Compound & Symmetry & measured & Theory & E_form [eV/atom] \\
\hline
tetragonal ordered Ba0.9Sr0.1TiO3 & P4 & - & HSE06 & -3.2 \\
2D layered perovskite Cs3Sb2I9 & - & - & r²SCAN0 & -1.1 \\
LuCo3 & R-3m & - & rVV10 & -0.2 \\
Mn5Si3-type Y5Si3 & - & - & PBEsol & -0.8 \\
perovskite MnNaF3 & - & - & r²SCAN+D3 & -3.0 \\
cubic Cu2Mg & Fd-3m & formation enthalpy -33.9 kJ/mol (Cu2Mg type (C15), 298 K) & AM05 & -0.1 \\
tetragonal Sn2ZnSr2OS6 & P-42_1m & - & HSE06 & -1.3 \\
molybdite (MoO3) & - & formation enthalpy -180 kcal/mol & PBEsol & -1.9 \\
zinc-blende ZnS & F-43m & formation enthalpy -203 kJ/mol (zinc blende, 298 K) & LAK & -1.1 \\
half-Heusler BiPtLu & - & - & PBE+D3 & -1.0 \\
Li3BO3 & P21/c & - & HSE06 & -2.3 \\
ottemannite Sn2S3 & Pnma & formation enthalpy -263.6 kJ/mol (orthorhombic, 298 K) & PBE & -0.4 \\
orthorhombic Sn3ZnCs2Se8 & P2_12_12_1 & - & BEEF-vdW & -0.7 \\
B2 PtSc & Pm-3m & formation enthalpy -209.6 kJ/mol & HSE06+D3 & -1.4 \\
rhombohedral K3B6O10Br & R3m & - & MS2 & -2.4 \\
monoclinic In2Ag2GeSe6 & Cc & - & HSE06 & -0.5 \\
Cs2SO4 & Pnma & formation enthalpy -339.38 kcal/mol, or -2.1024 eV/atom (298 K) & PBEsol & -2.0 \\
Li2Mo2O5(SeO3)2 & Pmn21 & - & r²SCANh & -1.7 \\
C14 Os2La & - & - & vdW-DF3-opt2 & -0.1 \\
wolframite-type WFeO4 & - & formation enthalpy -276 kcal/mol (298 K) & r²SCAN, corrected for spin-orbit coupling & -2.0 \\
monoclinic CuCdSe2O6 & P2_1/c & - & optB88-vdW & -1.0 \\
Rb3Ti3O(PO4)3(P2O7) & Pca21 & - & B3LYP & -2.7 \\
tetragonal Pb2RbBr5 & I4/mcm & - & r²SCAN+rVV10 & -1.3 \\
cubic SnZrNi2 & Fm-3m & - & r²SCAN & -0.5 \\
zinc-blende GaAs & F-43m & formation enthalpy -71 kJ/mol & OFR2 & -0.4 \\
corundum-type Ti2O3 & R-3c & formation enthalpy -1521.6 kJ/mol (298 K) & RPBE & -2.7 \\
B2 ScCu & Pm-3m & - & vdW-DF3-opt2 & -0.3 \\
cubic double perovskite WZnBa2O6 & - & - & HSE06 & -2.5 \\
orthorhombic GaPd2 & Pnma & formation enthalpy -193.2 kJ/mol (powder, direct synthesis calorimetry) & revPBE & -0.6 \\
tetragonal Au2LaGe2 & I4/mmm & - & r²SCAN, corrected for spin-orbit coupling & -0.7 \\
orthorhombic perovskite ScNdO3 & - & - & optB88-vdW & -3.8 \\
tetragonal MnNa2Ge2Se6 & I4/mcm & - & optB86b-vdW & -0.6 \\